DFT results

formula  space group  system  expt.  method  remark  result
Zr3Ti6C2N  #12  -  -  vdW-DF3-opt2  doubtful: it includes the strain energy of another functional's geometry  energy of mixing from ZrTi2N and ZrTi2C in the Cmmm structure -2.953 meV/atom
BaCa4Cd  P4/mmm  -  -  DFT (r2SCAN)  -  volume 41.2 Å³/atom
MgCdSe2  #8  -  -  PET-OMAD-S (machine-learned potential)  -  shear modulus (Hill average) 12.44 GPa; Young's modulus (Hill average) 34.31 GPa; highest zone-centre vibration of the computed cell 282.6 cm⁻¹; energy of mixing from CdSe and MgSe in the P63mc structure 3.535 meV/atom; Poisson's ratio (Hill average) 0.379; longitudinal speed of sound in a polycrystal 3.765 km/s
Zr4AgZn3  P4/mmm  -  -  DFT (PBEsol)  -  volume 18.2 Å³/atom
Ba2AgO3  Immm  -  -  MACE-MPA-0 (machine-learned potential)  -  shear modulus (Hill average) 34.47 GPa; Young's modulus (Hill average) 89.42 GPa; Poisson's ratio (Hill average) 0.297; longitudinal speed of sound in a polycrystal 4.360 km/s; transverse speed of sound in a polycrystal 2.343 km/s; elastic Debye temperature 292.0 K
SrCu2Te2  P-3m1  -  -  DFT (PBEsol)  doubtful  mean electronic relative permittivity 11.50; long-wavelength refractive index (mean over directions) 3.392
rocksalt ZrN  #225  -1.2% uniaxial strain along [001]  ZrN (Fm-3m): plasma energy = 8.08 eV (film, Drude-Lorentz fit to a published dielectric function), plasma energy = 7.35 eV (film, 295 K, Drude-Lorentz fit to published optical spectra)  DFT (r2SCAN)  -  density of states within about 0.2 eV of the Fermi level 0.322 states/eV per atom; mean Fermi velocity 10.42 10⁵ m/s; Drude plasma energy (mean over directions) 8.954 eV; Drude plasma energy (in the basal plane) 8.917 eV; Drude plasma energy (along c) 9.029 eV; resistivity times mean free path, ρλ (mean over directions) 6.663 10⁻¹⁶ Ω m²
AlSiS3  #162  -  -  DFT (PBEsol)  -  mean electronic relative permittivity 7.082; long-wavelength refractive index (mean over directions) 2.661
CuPt-ordered InAlP2  R3m  at 4 GPa  -  DFT (r2SCAN)  -  lattice constant a 3.955 Å; lattice constant c 19.43 Å; density 3.855 g/cm³; mean distance to the nearest neighbour 2.375 Å; shortest distance from P to its first shell of neighbours 2.321 Å; longest distance from P to its first shell of neighbours 2.517 Å
ZrTiSe2Te2  P3m1  -  -  HSE06+D3(BJ)  -  calculated band gap 0.00 eV
Nb2Pt3  I4/mmm  -  -  PET-OMat-S (machine-learned potential)  -  formation energy -0.55 eV/atom
Mg2CdZn2Se5  #119  -  -  PET-OMAD-S (machine-learned potential)  -  elastic constant C44 24.23 GPa; Poisson's ratio (Hill average) 0.347; longitudinal speed of sound in a polycrystal 4.121 km/s; transverse speed of sound in a polycrystal 1.996 km/s; elastic Debye temperature 228.6 K
BaPtAl2  R-3m  -  -  AM05  -  calculated band gap 0.00 eV
Mn6N  P-31m  -  -  DFT (r2SCAN)  -  density of states within about 0.2 eV of the Fermi level 1.016 states/eV per atom
Ag4Sn2Se3STe2  #1  -  -  r2SCANh  -  calculated band gap 0.94 eV
CuAl2Ga3O8  #160  -  -  DFT (PBEsol)  -  longitudinal speed of sound in a polycrystal 7.240 km/s; transverse speed of sound in a polycrystal 3.680 km/s; elastic Debye temperature 571.8 K
Pd8Ga  #139  -  -  DFT (r2SCAN)  -  volume 14.8 Å³/atom
Sc2PbTiO6  R3  -  -  DFT (r2SCAN)  -  static dielectric constant 30.3
In3Se2S2  #12  -  -  DFT (r2SCAN)  -  density of states within about 0.4 eV of the Fermi level 0.190 states/eV per atom
WSiC2  Pmc21  -  -  MS2  doubtful: it includes the strain energy of another functional's geometry  formation energy 0.45 eV/atom
YInW2O8  P-3m1  -  -  DFT (r2SCAN)  doubtful  hole mass (harmonic mean over directions) 2.128 m_e
LiCd2AlO4  #121  on the lattice of LiZn2AlO4  -  DFT (r2SCAN)  -  calculated smallest direct gap 2.020 eV
SiSn  #51  +3.6% biaxial strain in the (001) plane  -  vdW-DF-C09  -  volume 28.3 Å³/atom
BaO4  #10  -  -  rVV10  doubtful; without LO-TO splitting  highest zone-center phonon 1127 cm-1
TaNi  #123  -  -  TPSS  -  density of states within about 0.2 eV of the Fermi level 0.963 states/eV per atom; mean Fermi velocity 4.497 10⁵ m/s
CsCl-type ScZn  -  -  -  DFT (PBEsol)  -  density of states within about 0.4 eV of the Fermi level 0.863 states/eV per atom; highest zone-centre vibration of the computed cell 217.2 cm⁻¹
BaAgI5Br  P1  -  -  DFT (PBEsol)  doubtful: the average over energy may be far from the value at the Fermi level itself, and can even change the other way  density of states within about 0.2 eV of the Fermi level 0.526 states/eV per atom
HfTaPt10  #12  -3% biaxial strain in the (001) plane  -  DFT (r2SCAN)  without LO-TO splitting  highest zone-center phonon 198 cm-1
Nb2AsP  Cm  -  -  r2SCANh  -  volume 16.6 Å³/atom
KScIn2I5Cl  #1  -  -  hybrid DFT (HSE06)  -  volume 43.5 Å³/atom
AgBS2  #122  -1% biaxial strain in the (001) plane  -  M06-HF  -  calculated band gap 7.88 eV
HfZrTiTeSe5  #1  -  -  optB88-vdW  doubtful: it includes the strain energy of another functional's geometry  formation energy -1.22 eV/atom